DFT results

formula	symmetry	case	theory	remark	result	lab value
trigonal tellurium	-	-	PBE+D3(BJ)	-	elastic constant C44 47.53 GPa; Poisson's ratio (Hill average) 0.232; longitudinal speed of sound in a polycrystal 3.225 km/s; transverse speed of sound in a polycrystal 1.906 km/s; elastic Debye temperature 197.9 K	C44 31.4 GPa (trigonal, adiabatic), Poisson's ratio 0.33 (hexagonal), longitudinal speed of sound 2610 m/s, or 2.61 km/s, transverse speed of sound 1.41 km/s (polycrystal, 98% dense, ultrasonic pulse-echo), Debye temperature 153 K (trigonal)
trigonal ordered In0.5Sc0.5N	P3m1	-	r²SCAN+rVV10	-	hole mass (harmonic mean over directions) 0.424 m_e	-
YGa2AlN4	Cm	-	DFT-PBE	-	volume 13.1 Å³/atom	-
CdZnSSe	P3m1	at 4 GPa	DFT-PBEsol	-	lattice constant a 3.919 Å; lattice constant c 6.630 Å; density 5.439 g/cm³; mean distance to the nearest neighbour 2.387 Å; shortest distance from Cd to its first shell of neighbours 2.455 Å; longest distance from Cd to its first shell of neighbours 2.536 Å	-
SrRuO3	I4/mcm	+3% uniaxial strain along [001]	DFT (LDA)	-	net magnetic moment 0.28 μB/atom	unstrained SrRuO3 (orthorhombic perovskite, Pnma): saturation moment per atom 0.32 μB (single crystal, magnetization)
rhombohedral Rb2ZnSeSO6	R-3m	-	SevenNet-0 (machine-learned potential)	-	formation energy -1.44 eV/atom	-
cubic MnZr2Al	Fm-3m	-	PET-OMat-S (machine-learned potential)	-	longitudinal speed of sound in a polycrystal 5.232 km/s; transverse speed of sound in a polycrystal 2.308 km/s; elastic Debye temperature 296.7 K	-
hexagonal Zn2In2O5	P6_3/mmc	+1% biaxial strain in the (0001) plane	DFT-PBEsol	-	strain normal to the (0001) plane -0.853 %	-
SnSe	Cmcm	-0.5% uniaxial strain along [100]	DFT-r2SCAN	-	calculated band gap 0.58 eV	unstrained SnSe (Pnma): band gap 0.85 eV (300 K, infrared absorption edge)
Fe5Co2	Fmmm	-2.4% biaxial strain in the (001) plane	DFT-PBE	-	net magnetic moment 2.21 μB/atom	-
MgCdSn2O6	R3	-	MACE-MPA-0 (machine-learned potential)	-	volume 12.5 Å³/atom	-
Al4C2Sn	R3m	at 8 GPa	PBE+D3(BJ)	-	lattice constant a 3.168 Å; lattice constant c 33.95 Å; density 4.231 g/cm³; mean distance to the nearest neighbour 2.098 Å; shortest distance from C to its first shell of neighbours 1.852 Å; longest distance from C to its first shell of neighbours 2.099 Å	-
hexagonal RePd9	P-6m2	on the lattice of ReRu9	DFT-PBEsol	-	density of states within about 0.2 eV of the Fermi level 1.674 states/eV per atom	-
trigonal Au2SrSnO4	P-3m1	-	MACE-MPA-0 (machine-learned potential)	-	bulk modulus 57 GPa	-
tetragonal Sr2MnFeO6	P4/mmm	+2.25% shear strain between [110] and [001]	DFT-PBEsol	-	calculated band gap 0.00 eV	-
tetragonal KYTi2O6	P4/mmm	-	MACE-MPA-0 (machine-learned potential)	without LO-TO splitting	highest zone-center phonon frequency 793 cm-1	-
trigonal Cd3HgZn2Te6	P3m1	at 3 GPa	SCAN	-	hole mass (harmonic mean over directions) 0.164 m_e	-
trigonal ordered Sn0.125Si0.875C	P3m1	-	DFT-PBE	-	hole mass (harmonic mean over directions) 0.617 m_e	-
hexagonal Ag2AuNbO4	P-6m2	-	MACE-MPA-0 (machine-learned potential)	-	lowest optical phonon at the zone centre (negative if imaginary) -135.4 cm⁻¹	-
Ta3Si	P42/n	+1.6% uniaxial strain along [001], other dimensions held	DFT-PBEsol	-	calculated band gap 0.00 eV	unstrained Ta3Si (A15, Pm-3n): band gap 0 eV (a metal, no gap)
NaLi7O4	Cm	-	DFT-PBEsol	-	shortest distance from O to its first shell of neighbours 1.872 Å; longest distance from O to its first shell of neighbours 2.265 Å	-
γ-CuI	F-43m	-	PBE+D3(BJ)	-	volume 27.0 Å³/atom	volume 27.74 Å³/atom (diffraction)
orthorhombic CoPt	Pmma	-	MACE-MPA-0 (machine-learned potential)	-	shear modulus (Hill average) 90.18 GPa; Young's modulus (Hill average) 239.2 GPa; Poisson's ratio (Hill average) 0.326; longitudinal speed of sound in a polycrystal 4.724 km/s; transverse speed of sound in a polycrystal 2.400 km/s; elastic Debye temperature 336.6 K	CoPt (phase not stated): Young's modulus 196.13 GPa (tempered after quenching, partly ordered)
ordered InSe0.5S0.5	-	2D sheet, -1% biaxial strain in its plane	LAK	doubtful	ionization energy 6.67 eV	-